First-principles data

trigonal SbTe (P-3m1); r²SCAN+D4; enthalpy of formation: -0.10 eV per atom
tetragonal cesium selenide Cs2Se (P42/mnm); rev-vdW-DF2; magnetic moment per atom: 0.00 Bohr magnetons per atom
monoclinic CoRhPt2Sn4 intermetallic (P2/m); DFT-r2SCAN; magnetic moment per atom: 0.00 Bohr magnetons per atom
hexagonal Th3CoIr2Ga3 intermetallic (P-62m), NM calculation; DFT-r2SCAN; computed band-gap energy: 0.00 eV
trigonal Hf3Se2S4 (P3m1); DFT-HSE06; computed smallest valence-to-conduction band separation at the same k-point: 2.23 eV
tetragonal V2OBr2 (I4/mmm); r²SCAN+U; V/N: 21.4 Å^3/atom
rhombohedral BaRh2Zn intermetallic (R-3m), compare: structure; PBEsol against the same structure; PBEsol energy relative to the lower-energy structure in its trial report: -15 meV per atom
hexagonal yttrium tantalum nitride YTaN2 (P63/mmc), compare: mixture; LDA against the same mixture; LDA decomposition energy (compound minus competing-phase mixture): -47 meV per atom
cubic calcium platinum germanide CaPtGe (P213); DFT-r2SCAN; V/N: 22.4 Å^3/atom; vs experiment: CaPtGe (Pnma): volume 19.59 Å³/atom (diffraction)
orthorhombic sodium iron oxide NaFeO2 (Pna21); r²SCANh; maximum local moment m_max: 3.68 μB; Js: 0.00 T; lowest energy among non-FM spin configurations, referenced to FM: -314 meV per magnetic atom; vs experiment: ordered moment 4.2 μB (β, for Fe, 290 K); NaFeO2 (R-3m): saturation moment per atom 1.25 μB (in a saturating field, pulsed-field magnetization to 25 T)
tetragonal Cs3NaAu4 intermetallic (P4/mmm); DFT-r2SCAN; V/N: 34.1 Å^3/atom
hexagonal Co3Ni intermetallic (P63/mmc); DFT-r2SCAN; magnetic moment per atom: 1.53 Bohr magnetons per atom